compound; symmetry; case; method; remark; result; experiment
orthorhombic WMo3Te8; Pmm2, no. 25; +2% [001] uniaxial strain; rev-vdW-DF2; -; calculated smallest direct gap 0.833 eV; -
orthorhombic Co2Pt3PdNi2; Pmm2, no. 25; -3% (100) biaxial strain, out-of-plane dimension fixed; optB88-vdW; -; "density of electronic states g(E) within roughly 0.2 eV on either side of the Fermi level 1.403 states/eV per atom; spin polarisation in the vicinity of the Fermi level -62.50 %; maximum site-projected spin moment 1.802 μ_B"; -
hexagonal TlScS2; P6_3/mmc, no. 194; -1% (0001) biaxial strain; PET-OMAD-S (machine-learned potential); -; "strain energy 1.446 meV atom⁻¹; average in-plane stress (tensile positive) -1.053 GPa"; -
tetragonal CaCdBiF; P4/nmm, no. 129; -; DFT-LDA; doubtful: the gap is so narrow that the bands may be crossed or inverted; calculated band-gap energy 0.02 eV; -
tetragonal GeSi5N8; I-4, no. 82; +1.6% (001) biaxial strain; HSE06@PBE; -; calculated smallest direct gap 5.071 eV; -
rhombohedral MgZn4O5; R3m, no. 160; -; BLYP; -; directionally averaged hole effective mass (harmonic mean) 0.635 m_e; -
A15 Nb3Ir; -; -1.2% (001) biaxial strain; GGA-PBEsol; -; average volume per atom 16.4 Å3/atom; unstrained Nb3Ir (Pm-3n): volume 16.92 Å³/atom (diffraction)
hexagonal CuSe; P6_3mc, no. 186; -; GGA-PBE; -; "density of electronic states g(E) within roughly 0.2 eV on either side of the Fermi level 0.792 states/eV per atom; Fermi velocity averaged over the Fermi surface 4.296 10⁵ m/s"; -